crystal  symmetry  functional  unit-cell edge length a [Å]  unit-cell edge length b [Å]  lattice parameter c [Å]  lattice angle β [degrees]  measured
monoclinic RbInS<sub>2</sub>  C2/c  PBEsol  11.079  11.079  15.553  100.29  a = 11.065, b = 11.064, c = 15.58 Å (single crystal, 153 K, single-crystal X-ray diffraction, on the paper's own axes)